Calculated properties

formula & symmetry & case & observed & method & remark & result \\
\hline
α-PbO2 & Pbcn & -1% uniaxial strain along [100] & - & PET-OMAD-S+D3(BJ) (machine-learned potential) & - & frequency of the lowest Γ-point optical mode (negative values denote imaginary frequencies) 67.73 cm^-1 \\
hexagonal LiZrNO & P-6m2 & - & - & PET-MAD-S 1.6 (machine-learned potential) & - & bulk modulus 163 GPa \\
rhombohedral MgPdO3 & R-3 & - & - & PET-OMat-S (machine-learned potential) & - & bulk modulus 153 GPa \\
orthorhombic Mo2RhCu & Pmmm & - & - & PET-MAD-S 1.6 (machine-learned potential) & - & frequency of the lowest Γ-point optical mode (negative values denote imaginary frequencies) 92.40 cm^-1 \\
orthorhombic strontium yttrate (SrY2O4) & Cmcm & - & - & DFT-PBEsol & - & E_form -3.39 eV per atom \\
LiAgSO4 & I-4 & - & - & DD-RSH-CAM & - & calculated bandgap energy 7.82 eV \\
TiPdSi & P-6m2 & on the lattice of ScPdSi & - & DFT-PBEsol & - & N(E) within ~0.4 eV of EF 0.692 states/eV per atom \\
monoclinic Mg4InGaSb2N8 & Pm & - & - & DFT (r2SCAN) & - & avg. distance from In to its 4 NNs 2.149 Å; avg. distance from Ga to its 4 NNs 1.984 Å \\
orthorhombic Sr2CdO3 & Imm2 & +1.6% biaxial strain in the (001) plane & - & hybrid DFT (HSE06) & without LO-TO splitting & highest optical phonon frequency at Γ 471 cm^-1 \\
trigonal Zn6S3SeTe2 & P3m1 & - & - & Stillinger-Weber (force field) & - & bulk modulus 100 GPa \\
NiCN2 & P-6m2 & at 8 GPa & NiCN2 (P63/mmc) at ambient pressure: volume 9.98 Å³/atom (293 K, diffraction) & DFT-PBEsol & - & atomic volume 8.6 Å³ per atom \\
Ba5Te3SSe & Cm & +1.8% shear strain between [001] and [010] & - & DFT-PBEsol & - & total energy per atom referenced to zero strain 1.103 meV per atom; shearing stress 0.513 GPa \\
monoclinic In4N3Sb & Pm & - & - & DFT (r2SCAN) & without LO-TO splitting & highest optical phonon frequency at Γ 525 cm^-1 \\
rhombohedral NaAlSbH & R3m & - & - & DFT-PBEsol & - & orientationally averaged electronic relative permittivity εr,∞ 7.838; polarization-averaged long-wavelength refractive index 2.800; birefringence Δn (ne − no) -0.673 \\
rhombohedral ScTaO2 & R3m & on the lattice of ScTaN2 & - & hybrid DFT (HSE06) & - & N(E) within ~0.2 eV of EF 0.282 states/eV per atom; average vF 3.445 10⁵ m/s \\
FrCsPb2F6 & Fm-3m & - & - & DFT (r2SCAN) & - & hole conductivity effective mass (directional harmonic mean) 0.363 mₑ; highest phonon frequency at q = 0 for the cell used in the calculation 425.7 cm^-1 \\